According to r²SCAN, the (11$\bar{2}$0) surface plane of magnesium zirconium trioxide [R$\bar{3}$] (10.7 Å thick film) has a surface energy of 1.68 J/m².
At the rMS-RPBEl level, a neutral chromium-on-manganese antisite ($\mathrm{Cr_{Mn}}$) in Cr$_{3}$MnGa$_{2}$ [P4mm] (24-atom host supercell) shows a density of states within about 0.4 eV of the Fermi level of 0.725 states/eV per atom.
At the GGA-PBEsol level, Zr$_{3}$Ti$_{4}$As$_{4}$ [Immm] shows a formation energy of -0.98 eV per atom.
According to GGA-PBEsol, the (110) surface plane of Hf$_{5}$RuRh$_{4}$ [P4/mmm] (4.6 Å thick film) has a surface energy of 1.79 J/m².
According to HSEsol, the (001) surface of MnP-type NiSi [Pnma] (13.8 Å film) has a work function of 4.56 eV. Experimentally, NiSi (Pnma) has a work function of 4.82 eV.
According to GGA-PBEsol, CrGe [P6/mmm] has a calculated band gap of 0.00 eV.
According to DFT-LDA, SrAu$_{2}$SiTe$_{3}$Se [P1] has a hole mass (harmonic mean over directions) of 0.564 m_e.
At the AM05 level, a nitrogen atom occupying an oxygen lattice site ($\mathrm{N_{O}}$) (site 2 of 4) in Sc$_{3}$AlO$_{6}$ [Cmc2$_{1}$] (1/24 substitution) shows a net spin moment of the cell of 1 μB and a largest spin moment on one atom of 0.567 μB.
At the HSE level, CsClF$_{2}$ [Pnnm] shows a calculated widest gap near the Fermi level of 5.739 eV and a calculated gap between filled and empty levels of 5.739 eV.
According to MACE-MPA-0 (machine-learned potential), a neutral hafnium vacancy ($\mathrm{V_{Hf}}$) (site 2 of 2) in ordered Hf$_{0.75}$Zr$_{0.25}$O$_{2}$ [C2/m] (36-atom supercell, referenced to the pure elements) has a formation energy of 16.87 eV.
At the HSE level, the (10$\bar{1}$1) surface plane of Pd$_{7}$Ag$_{2}$ [P$\bar{3}$1m] (10.6 Å thick film) shows a density of states within about 0.2 eV of the Fermi level of 0.801 states/eV per atom.
According to GGA-PBEsol, EuAl$_{2}$Ge$_{2}$ [P$\bar{3}$m1] has a lattice constant a of 4.208 Å and a lattice constant c of 6.969 Å. When it is measured, a = 4.19, c = 7.27 Å (trigonal CaAl2Si2-type, single crystal, 4 K, single-crystal neutron diffraction).
According to HISS, the (11$\bar{2}$0) surface plane of InZnVF$_{6}$ [P312] (8.0 Å thick film) has a largest spin moment on one atom of 1.653 μB.
At the r²SCAN level, a tin atom occupying a magnesium lattice site ($\mathrm{Sn_{Mg}}$) in Mg$_{2}$WRh$_{3}$ [P4/mmm] (1/8 substitution) shows a substitution energy of -0.67 eV.
At the r²SCAN level, a substitutional Zn impurity at the Cu site in RbK3Cu2As2 [#6] (1 in 8) shows a lattice constant a of 6.114 Å, a lattice constant b of 5.864 Å, a lattice constant c of 6.678 Å, a mean distance from the doped site to its 2 nearest neighbours of 2.393 Å and a change in volume per atom of 0.579 %.
At the r²SCAN level, a phosphorus atom occupying an oxygen lattice site ($\mathrm{P_{O}}$) in cubic antiperovskite Ca$_{3}$GeO [Pm$\bar{3}$m] (1/8 substitution) shows a lattice constant a of 4.797 Å, a mean distance from the doped site to its 6 nearest neighbours of 2.549 Å and a change in volume per atom of 5.242 %.